Simulation summary

## orthorhombic MnCoSi
r2SCAN results
density ρ: 6.54 g cm⁻³
energy relative to competing phases: -12 meV per atom
cohesive energy E_c: 4.66 eV per atom
DOS at E_F: 0.20 per eV per atom

## CaCoNiSi2 (I-4m2, #119)
PBEsol results
K_0: 118 GPa

## K2CuP (Cmcm, #63)
r2SCAN+rVV10 results
K_0: 28 GPa

## Na2Ca(SO4)2 (sodium calcium sulfate) (C2/c, #15)
diffusion Monte Carlo on cohesion (with LDA's fixed nodes, against r2SCAN) results
ΔE_coh (DMC − DFT): -0.06 eV per atom

## BiGeTe3 (P-31m)
r2SCAN+rVV10 results
modulus of rigidity: 13 GPa
elastic modulus (E): 33 GPa

## Fe3Ir2 (I4/mmm, #139)
r2SCAN results
average volume per atom: 13.2 A^3/atom

## LuCo2 (Fd-3m, #227)
LDA results
net magnetization: 0.00 μB/atom

## Sc2CoZn (P4/mmm, #123)
r2SCAN results
average volume per atom: 17.1 A^3/atom

## Ti4Sn (Imma, #74), (013) surface
r2SCAN results
E_surf: 1.74 J m-2

## KCu4S3 (P4/mmm, #123), (001) surface
r2SCAN results
E_surf: 0.37 J m-2

## CaCo4(TeO3)4Br2 (C2/c, #15)
r2SCAN+U+rVV10 results
modulus of rigidity: 21 GPa
elastic modulus (E): 53 GPa

## double perovskite Ba2NiMoO6
HSE06 results
calculated VBM–CBM gap: 3.76 eV

## FeN (F-43m)
PBEsol+DMFT at 600 K, paramagnetic results
instantaneous local moment (DFT+DMFT): 4.231 Bohr magnetons
long-lived local magnetic moment (DMFT): 4.15 Bohr magnetons
gap in the paramagnetic DMFT spectral function: 0.7 eV

## Fe3Ni13 (P4/mmm, #123)
r2SCAN results
density ρ: 8.97 g cm⁻³
energy relative to competing phases: 6 meV per atom
cohesive energy E_c: 4.75 eV per atom
DOS at E_F: 0.75 per eV per atom

## Pm5Cu6 (Cmmm, #65)
r2SCAN results
remark: 4f levels left out
calculated VBM–CBM gap: 0.00 eV

## Sr3MgO4 (Amm2, #38)
HSE06 results
calculated smallest direct band-gap energy E_g,dir: 3.81 eV

## In2GeSe (I-42d, #122)
r2SCAN results
ΔE (α-NaFeO2 type − this phase): 150 meV per atom

## Cu11Mn13O32 (C2/m, #12)
r2SCAN+U results
ΔE_f: -1.50 eV per atom

## ScMoSi (Pnma)
r2SCAN results
K_0: 150 GPa

## Pb2TeO5 (C2/c, #15), (100) surface
r2SCAN+rVV10 results
E_surf: 0.51 J m-2

## SrCoN (P42/mmc, #131), (104) surface
r2SCAN results
ionization potential (IP): 2.42 eV

## BiF3 (Pnma)
AFQMC on the volume (with the RPA's size correction and r2SCAN's curve) results
AFQMC equilibrium volume: 13.73 A^3/atom
experimental value: BiF3 (Fm-3m): volume 12.10 Å³/atom (295 K, diffraction)

## hexagonal MnNiGa
r2SCAN results
average volume per atom: 13.0 A^3/atom

## Gd2Mo3O12 (Pba2)
r2SCAN+U results
modulus of rigidity: 29 GPa
elastic modulus (E): 71 GPa